Computed values

Calculations on LiCaAs (Pnma) with HSE06 yield a calculated least direct gap of 1.84 eV and a calculated band gap with spin-orbit coupling of 1.77 eV.

Calculations on Zn3Se2S (No. 36) with HSE06+D3 yield a calculated least direct gap of 2.87 eV, a calculated band gap with spin-orbit coupling of 2.77 eV, a density of 5.05 g/cm³ and an energy above competing phases of 8 meV/atom.

Calculations on Ag2ZnSiTe2Se2 (No. 5) with HSE06 yield a calculated least direct gap of 1.25 eV and a calculated band gap with spin-orbit coupling of 1.12 eV.

With HSE06, we obtain for RbSr2BiO5 (No. 71) a calculated least direct gap of 2.87 eV and a calculated band gap with spin-orbit coupling of 2.82 eV.

In the lab, SrSiN2 (P21/c) shows a band gap of 4.2 eV (powder, diffuse reflectance). Calculations on SrSiN2 (No. 14) with HSE06 yield a calculated least direct gap of 4.27 eV.

With HSE06, we obtain for SrAu2O4 (No. 88) a calculated least direct gap of 3.27 eV and a calculated band gap with spin-orbit coupling of 3.13 eV.

With HSE06, we obtain for Ga4S3 (No. 58) a calculated least direct gap of 1.67 eV and a calculated band gap with spin-orbit coupling of 1.45 eV.

With HSE06, we obtain for AlGeTe3 (No. 148) a calculated least direct gap of 1.83 eV and a calculated band gap with spin-orbit coupling of 1.48 eV.

Experimentally, BN (hexagonal layered, P63/mmc) has a smallest direct gap of 6.36 eV (film, 300 K, photocurrent excitation spectroscopy). With HSE06, we obtain for BN (No. 194) a calculated least direct gap of 5.42 eV.

Calculations on Ba4Ga6O13 (Iba2) with HSEsol yield a calculated least direct gap of 4.49 eV, a density of 5.62 g/cm³ and an energy above competing phases of 117 meV/atom.

In the lab, MgO2 (Pa-3) shows an optical gap of 4.41 eV (nanostructure, UV-Vis absorption). With HSE06, we obtain for pyrite-type MgO2 a calculated least direct gap of 6.46 eV.

With HSE06, we obtain for AgZnInTe3 (No. 8) a calculated least direct gap of 0.97 eV and a calculated band gap with spin-orbit coupling of 0.81 eV.